Simulation summary

r²SCAN run on MoZn3 [P63/mmc] finished: average imaginary part of the interband relative permittivity (800–2500 nm) = 25
r²SCAN run on Ba5HfN4F2 [Amm2] finished: principal EFG component V_zz at the Hf site = 0.62 ×10²¹ V/m², EFG asymmetry parameter η at the Hf site = 0.59, absolute value of the nuclear quadrupole coupling constant of hafnium = 50.5 MHz, highest NQR transition frequency for Hf = 10.4 MHz, principal EFG component V_zz at the F site = 0.24 ×10²¹ V/m², EFG asymmetry parameter η at the F site = 0.87
r²SCAN+rVV10 run on Cl6ErKSn [P312] finished: cell volume per atom = 31 Å^3/atom
GW (G₀W₀@r²SCAN) run on BBr2O3RbZn2 [R32] finished: computed energy band gap = 6.8 eV [observed: optical gap 5.79 eV (UV absorption edge)]
r²SCAN+U run on AcFeTcO6 [P312] finished: splitting between the top valence band and the next same-spin band = 0.92 eV
r²SCAN shifted to the HSE06 gap with spin–orbit coupling run on BiFO4S [C2/m] finished: n (λ = 589 nm, E nearly ⊥ bc) = 1.81, n(589 nm) at 6° from c = 1.85, refractive index along the b axis at 589 nm = 1.87
HSE06 run on Ac2CuGaO6 [P4/mmm] finished: computed E_g (direct) = 2.26 eV, computed SOC-corrected band gap = 1.95 eV
r²SCAN+rVV10 run on BiLaS [P4/nmm] finished: spectral position of the reflectivity minimum = 620 nm, dip reflectivity R_dip = 42 %
HSE06 run on O16Sr2Ti7 [R-3] finished: computed energy band gap = 4.2 eV
r²SCAN run on La2Rh3IrSi4 [P-4m2] finished: unscreened Drude plasma energy = 3.96 eV, smallest principal value of unscreened ħω_p = 3.32 eV, lowest plasmon energy = 15.17 eV, solar absorptance of an opaque sample = 47 %, visible light transmittance of a 10 nm film = 32 %, hyperbolic window width = 0.00 eV
r²SCAN run on GaMg4Sc5 [P4/mmm] finished: magnetic moment per atom = 0.0 μ_B/atom
r²SCAN+rVV10 run on CeCsS4Sn [P21/m] finished: DOS effective mass m_d* of the conduction band = 23 mₑ, N_c at 300 K = 2.7e+21 per cm³, energy separation to the next conduction band of the same spin = 0.00 eV, m_dh* = 21 mₑ, effective DOS N_v (T = 300 K) = 2.3e+21 per cm³, splitting between the top valence band and the next same-spin band = 0.01 eV
r²SCAN+rVV10 run on LiPo2Ra [P4/nmm] finished: interband part of Im ε(ω) at a photon energy of 3 eV = 2.3, interband part of Im ε(ω) at a photon energy of 5 eV = 9.4
r²SCAN+U run on MgO4Ti2 [P1] finished: bulk modulus = 167 GPa
r²SCAN+rVV10 run on C7H14ClNS2Sn [P-1] finished: shear modulus G = 5.4 GPa, modulus of elasticity = 14.0 GPa, Poisson's ratio = 0.29, D_calc = 1.93 g/cm3, bulk modulus (K) = 10.9 GPa, universal elastic anisotropy index = 2.3
r²SCAN+U run on NiO6PuRa2 [Fm-3m] finished: nickel site moment = 1.65 μB, plutonium site moment = 2.23 μB, oxygen site moment = -0.05 μB